First-principles data

CsRbCd2P2 (space group P4mm), +1.6% biaxial strain in the (001) plane by HSE06 hybrid DFT -> calculated band gap 1.10 eV
sphalerite zinc(II) selenide by sX-LDA -> calculated band gap 2.31 eV [measured: band gap = 2.58 eV (298 K)]
orthorhombic Mo$_2$RhAg (space group Pmmm), at the lattice parameters of Mo$_2$RhNi by HSE06 hybrid DFT -> calculated band gap 0.00 eV
monoclinic In$_2$NbVO$_8$ (space group P2) by r2SCAN meta-GGA -> calculated band gap 2.42 eV
Y2Ni2Ga (space group Immm), -0.75% biaxial strain in the (001) plane by DFT (PBEsol) -> calculated band gap 0.00 eV
monoclinic Sr$_2$Cd$_4$AlInSi$_2$ (space group C2), P = 0.5 GPa by HISS -> calculated band gap 0.00 eV
KLiSnS2 (space group C2/m), at 1 GPa by DD-RSH-CAM -> calculated band gap 3.06 eV
trigonal TiPt$_2$S$_3$Se$_3$ (space group P3m1), at the lattice parameters of HfPt$_2$S$_3$Se$_3$ by HISS -> calculated band gap 0.84 eV
TaNbGe (space group Fmmm), +2% uniaxial strain along [001], other dimensions held by DFT (PBEsol) -> calculated band gap 0.00 eV
monoclinic Na$_2$YBiTe$_4$ (space group P2/m) by vdW-DF-C09 -> calculated band gap 1.42 eV
rhombohedral RbBaSrO$_6$I (space group R3) by DD-r²SCANH -> calculated band gap 5.79 eV
orthorhombic K$_2$Au$_2$SeS$_3$ (space group Amm2) by DFT (PBEsol) -> calculated band gap 0.95 eV
K2MgCdAs2 (space group P-4m2) by r²SCANh -> calculated band gap 1.48 eV
HfSc3Ga4Sb4 (space group I4mm) by r²SCAN-L -> calculated band gap 0.00 eV
orthorhombic Mo$_2$ZrN (space group Cmmm) by HISS -> calculated band gap 0.00 eV
tetragonal Nb$_7$Mo (space group I4/mmm) by DFT-LDA -> calculated band gap 0.00 eV
tetragonal Sn$_4$PbGeSi$_2$ (space group I-4) by HSE06 hybrid DFT -> calculated band gap 0.00 eV
Ag2SeI4 (space group I4/m) by HSE06 hybrid DFT -> calculated band gap 2.36 eV
orthorhombic MnCoIrSn (space group Pmmm) by MS-B86bl (remark: doubtful: it relaxed to a cell whose proportions differ from the given one's by over 8%) -> calculated band gap 0.00 eV
orthorhombic KRbAsOF$_5$ (space group Imm2) by DFT (PBEsol) -> calculated band gap 3.42 eV
stannite-type Cu$_2$HgGeS$_4$ by HSE12s -> calculated band gap 1.44 eV [measured: Cu2HgGeS4 (high-temperature orthorhombic, Pmn21): band gap = 1.6 eV]
monoclinic CaCdH$_2$O$_2$F$_2$ (space group Pm) by HISS -> calculated band gap 5.99 eV
tetragonal Li$_2$NaTaS$_4$ (space group P-42m), +4.5% equibiaxial strain in (001) by HSE06 hybrid DFT -> calculated band gap 4.19 eV
rhombohedral Ir$_4$Sb$_4$TeSe$_3$ (space group R3) by revPBE0 -> calculated band gap 2.47 eV
wolframite-type ScNbO4 (space group P2/c), -1% uniaxial strain along [001] by DFT (PBEsol) -> calculated band gap 3.55 eV [measured: unstrained ScNbO4 (monoclinic wolframite-type, P2/c): band gap = 4.8 eV (powder, UV-vis diffuse reflectance)]
CrB-type YGe, -0.8% equibiaxial strain in (001) by DFT-LDA -> calculated band gap 0.00 eV [measured: unstrained YGe (Cmcm): band gap = 0 eV (metallic, no gap)]
cubic magnesium telluride (MgTe) (space group F-43m) by HSE06 hybrid DFT -> calculated band gap 3.26 eV [measured: band gap = 3.6 eV]
Hf2CdC (space group R-3m) by PBEsol+SOC -> calculated band gap 0.00 eV
tetragonal BaHAt (space group P4/nmm) by r²SCAN+rVV10 -> calculated band gap 2.98 eV
AgFeI4 (space group I-4) by r2SCAN meta-GGA (remark: not the ground state) -> calculated band gap 0.76 eV
tetragonal CaFe$_2$Si$_2$ (space group I4/mmm), uniaxial ε_[100] = +2%, ε$_⊥$ = 0 by DFT (PBEsol) -> calculated band gap 0.00 eV
tetragonal CsRbLi$_2$Te$_2$ (space group P4mm) by HSE06 hybrid DFT -> calculated band gap 2.99 eV